Computed values

formula	space group	case	observed	theory	remark	net magnetic moment μ [Bohr magnetons per atom]
rhombohedral Ag₂MoBr₆	R3̄	-	-	BEEF-vdW	-	0.2
tetragonal Mg₄CoSTe₄	I4̄	-	-	rVV10+SOC	-	0.3
BaFePtO6	P-31c	spins ferromagnetic	-	r²SCAN	-	0.2
cubic CoRu₂Sb	Fm3̄m	-	-	r²SCAN	-	0.6
tetragonal CrAu₈	I4/mmm	-	-	GGA-PBEsol	-	0.5
orthorhombic RuIrCo	Pmm2	-	-	r²SCAN	-	0.7
cubic plutonium monosilicide (PuSi)	F4̄3m	-	PuSi (Pnma): saturation moment per atom 0.165 μB (saturation magnetisation)	GGA-PBEsol	not the ground state	2.5
DyCuOSe	P4/nmm	-1.5% biaxial strain in the (100) plane	-	r²SCAN	-	1.2
RuCo8	I4/mmm	-	-	r²SCAN	-	1.8
TlNiAlF6	P312	+1.2% biaxial strain in the (0001) plane	-	r²SCAN	-	0.2
tetragonal Ti₂Fe₂Ir₂SnAl	P4̄m2	-1% uniaxial strain along [110]	-	GGA-PBEsol	-	0.1
Cu3Au-type Ni₃In	-	+5.4% shear strain between [110] and [001]	-	DFT-LDA	-	0.2
Cu4O3	I41/amd	-0.8% biaxial strain in the (110) plane	-	r²SCAN	-	0.3
trigonal Ti₂Ru	P3̄m1	-	-	rVV10	-	0.3
rhombohedral iron triiodide (FeI₃)	R3̄	on the lattice of RuI3	-	r2SCAN+rVV10	-	1.2
monoclinic SrMnNiGa₂	C2	-	-	GGA-PBEsol	-	0.5
K2RuCl6	P-3m1	-	-	DFT-LDA	-	0.2
monoclinic Mn₂GeCl₆	C2/m	-	-	rVV10	-	1.1
UIr3B2	P6/mmm	+1.5% uniaxial strain along [0001], other dimensions held	-	OFR2	-	0.3
hexagonal ZrNi₂Cd₃	P6/mmm	on the lattice of ZrNi2Zn3	-	GGA-PBEsol	-	0.0
trigonal RuAg₂Cu₃	P3m1	-	-	r2SCAN-L	-	0.1
V3Mn5Co3Zn	P3m1	-	-	r²SCAN	doubtful: the cells may be in different spin or electronic states, so their differences needn't come from the stated change	0.4
thortveitite-type manganese(II) pyrovanadate	-	-2.4% biaxial strain in the (001) plane	-	GAM	-	0.9
rhombohedral CsCrTe₂	R3m	at 1.5 GPa	-	MN15	-	0.8